Compound & Space group & Case & Theory & Result & lab value \\
\hline
UCoGe & No. 62 & - & DFT-PBEsol & length of lattice vector a 6.708 angstrom; lattice parameter b 4.352 angstrom; unit-cell edge length c 6.676 angstrom; ρ_calc 12.60 g/cm^3; average nearest-neighbor distance 2.410 angstrom; shortest interatomic distance 2.407 angstrom & a = 6.845, b = 4.206, c = 7.222 Å (orthorhombic TiNiSi type, 300 K, Pnma setting, powder X-ray diffraction, on the paper's own axes) \\
CoNiCu2 & P-6m2 & Fe substituting for Ni, 1 in 9 & DFT-PBEsol & length of lattice vector a 2.463 angstrom; unit-cell edge length c 8.284 angstrom; average bond length at the dopant site (12 nearest neighbors) 2.486 angstrom; relative change in mean atomic volume 0.292 % & - \\
Ge7C & No. 44 & - & DFT-r2SCAN & length of lattice vector a 3.822 angstrom; lattice parameter b 25.06 angstrom; unit-cell edge length c 6.615 angstrom & - \\
Mg3WN3 & No. 63 & O substituting for N (ON) (site 1 of 2), O doping level: 16.7% & DFT-r2SCAN & length of lattice vector a 8.221 angstrom; lattice parameter b 9.244 angstrom; unit-cell edge length c 4.331 angstrom; relative change in mean atomic volume 2.450 % & - \\